Simulation summary

β-GaSe (space group P63/mmc) (+2% biaxial strain in the (10-10) plane, other dimensions held) was studied in rVV10, where its calculated smallest direct gap equals 0.311 eV. When unstrained GaSe (P63/mmc) is measured, the smallest direct gap is 1.97 eV (powder, diffuse reflectance).
Within PET-MAD-S 1.6 (machine-learned potential), GaSnSr2Si (space group Pm) is found to have a softest optical mode frequency at q = 0 (negative if unstable) of 80.63 cm-1.